Simulation summary

- monoclinic SnWS₄ [P2/m]: rVV10 calculated energy gap 0.00 eV
- K2NaLiSSe [Pmm2], -0.5% biaxial strain in the (100) plane: vdW-DF-C09 elastic strain energy 0.222 meV/atom, average of the two in-plane principal stresses (tension taken as positive) -0.287 GPa
- trigonal MgZnO₂ [P-3m1], pressurized to 20 GPa: r²SCAN average κL at room temperature 15.17 W/(m K), lattice contribution to the thermal conductivity normal to the c axis at room temperature 17.15 W/(m K), c-axis κ_lat at room temperature 11.20 W/(m K), Tr(κL)/3 at room temperature with zero isotopic mass variance 15.85 W/(m K)
- orthorhombic ZnAgAsO₄ [Cmcm]: r²SCAN+D3(BJ) CBM effective mass 0.29 m₀
- tetragonal ZrPdIn₅ [P4/mmm]: r²SCAN enthalpy of formation -0.34 eV atom⁻¹
- tetragonal BaMg₂H₆ [P4/mmm]: HSE06 mass per unit volume 2.571 g/cm3, mean nearest-neighbour (NN) spacing 2.043 angstrom, unit-cell edge length a 3.876 angstrom, c-axis length 8.254 angstrom, average Ba-site bond length (12 nearest neighbors) 2.702 angstrom
- fct CoPt, uniaxially strained by +2% along [001]: GGA-PBEsol net magnetic moment μ 1.11 μ_B/atom; vs measured: unstrained CoPt (P4/mmm): net moment 1.2 μB/atom
- rhombohedral Pb₃HgSTe₃ [R3m]: r²SCAN0 (remark: doubtful: this method may have relaxed the cell to another structure than the given one) calculated direct band gap 1.822 eV